{"compound": "monoclinic Mg3Cr3V2S8", "space_group": "C2", "method": "r²SCAN", "formation enthalpy [eV atom⁻¹]": -1.21}
{"compound": "hexagonal LaAuSn", "space_group": "P-6m2", "system": "no spin", "method": "r²SCAN", "formation enthalpy [eV atom⁻¹]": -0.91}
{"compound": "rhombohedral Mn6RuOs", "space_group": "R-3m", "method": "r²SCAN", "formation enthalpy [eV atom⁻¹]": -0.08}
{"compound": "tetragonal CaCuN", "space_group": "I4/mmm", "system": "no spin", "method": "HSE06", "formation enthalpy [eV atom⁻¹]": -0.53}
{"compound": "cubic lutetium orthoaluminate", "space_group": "Ia-3", "method": "r²SCAN", "formation enthalpy [eV atom⁻¹]": -3.58}
{"compound": "triclinic NiMn2OsO6", "space_group": "P1", "method": "r2SCAN+U", "formation enthalpy [eV atom⁻¹]": -1.58}
{"compound": "tetragonal tellurium", "space_group": "I4/mmm", "method": "PBE", "formation enthalpy [eV atom⁻¹]": 0.17, "measured": "Te (amorphous): formation enthalpy = 2.7 kcal/mol (298 K, relative to crystalline Te)"}
{"compound": "orthorhombic CsAuGa", "space_group": "Cmce", "method": "r²SCAN", "formation enthalpy [eV atom⁻¹]": -0.17}
{"compound": "orthorhombic CaBiOCl3", "space_group": "Cmmm", "method": "r2SCAN+rVV10", "formation enthalpy [eV atom⁻¹]": -1.92}
{"compound": "orthorhombic nickel monosilicide", "space_group": "Pmmn", "method": "r²SCAN", "formation enthalpy [eV atom⁻¹]": -0.41, "measured": "NiSi (Pnma): formation enthalpy = -85.9 kJ/mol"}
{"compound": "tetragonal MnFe3N4", "space_group": "I-42m", "method": "r²SCAN", "formation enthalpy [eV atom⁻¹]": -0.21}
{"compound": "monoclinic Zn3Mn5O8", "space_group": "C2", "method": "PBE", "formation enthalpy [eV atom⁻¹]": -1.37}
{"compound": "monoclinic Ra3BaCo4O12", "space_group": "Cm", "method": "r2SCAN+U", "formation enthalpy [eV atom⁻¹]": -1.79}
{"compound": "Gd2MgZn", "space_group": "Fm-3m", "method": "r²SCAN", "formation enthalpy [eV atom⁻¹]": -0.17}
{"compound": "tetragonal SrB2C2", "space_group": "P4/mbm", "method": "r²SCAN", "formation enthalpy [eV atom⁻¹]": -0.36}
{"compound": "hexagonal La2Zn2I", "space_group": "P6_3/mmc", "method": "PBE", "formation enthalpy [eV atom⁻¹]": -0.69}
{"compound": "MgO2", "space_group": "Pnnm", "method": "r2SCAN+rVV10", "formation enthalpy [eV atom⁻¹]": -1.90, "measured": "MgO2 (Pa-3): formation enthalpy = -148.9 kcal/mol (298 K)"}
{"compound": "monoclinic Zr2Te3Cl4", "space_group": "Cm", "method": "r2SCAN+D4", "formation enthalpy [eV atom⁻¹]": -1.54}
{"compound": "tetragonal Ac2TiO2N2", "space_group": "I4/mmm", "method": "r2SCANh", "formation enthalpy [eV atom⁻¹]": -2.58}
{"compound": "triclinic NiSe4S2Br2", "space_group": "P-1", "method": "r2SCAN+rVV10", "formation enthalpy [eV atom⁻¹]": -0.13}
{"compound": "orthorhombic Sc5Ga3", "space_group": "Pbam", "method": "r²SCAN", "formation enthalpy [eV atom⁻¹]": -0.56, "measured": "Sc5Ga3 (P63/mcm): formation enthalpy = -475 kJ/mol, or -0.616 eV per atom (give or take 0.021, by high-temperature direct synthesis calorimetry)"}
{"compound": "trigonal AgLuTe2", "space_group": "P-3m1", "method": "r2SCAN+rVV10", "formation enthalpy [eV atom⁻¹]": -0.99}
{"compound": "rhombohedral Gd2GaAlO6", "space_group": "R-3", "method": "r2SCAN+rVV10", "formation enthalpy [eV atom⁻¹]": -3.31}
{"compound": "monoclinic MnReBr2Cl4", "space_group": "C2", "method": "r2SCAN+U", "formation enthalpy [eV atom⁻¹]": -1.03}
{"compound": "rhombohedral Ca2Ag3Bi3S8", "space_group": "R-3m", "method": "r²SCAN", "formation enthalpy [eV atom⁻¹]": -0.85}
{"compound": "tetragonal Cs2K2Ni3F10", "space_group": "I4/mmm", "method": "r2SCAN+U", "formation enthalpy [eV atom⁻¹]": -2.69}
{"compound": "tetragonal MnAuZn", "space_group": "I4mm", "method": "r²SCAN", "formation enthalpy [eV atom⁻¹]": -0.24}
{"compound": "trigonal NaCo2O4H", "space_group": "P-3m1", "system": "no spin", "method": "r²SCAN", "formation enthalpy [eV atom⁻¹]": -1.41}
{"compound": "rhombohedral SrMn3O6", "space_group": "R3", "method": "r²SCAN", "formation enthalpy [eV atom⁻¹]": -2.30}
{"compound": "orthorhombic Mn4Ni3Pd5", "space_group": "Pmmm", "method": "PBE", "formation enthalpy [eV atom⁻¹]": -0.16}
{"compound": "monoclinic Ba4O3F2", "space_group": "C2/m", "method": "r²SCAN", "formation enthalpy [eV atom⁻¹]": -3.17}
{"compound": "tetragonal La2WN2", "space_group": "P4/nmm", "method": "r²SCAN", "formation enthalpy [eV atom⁻¹]": -1.07}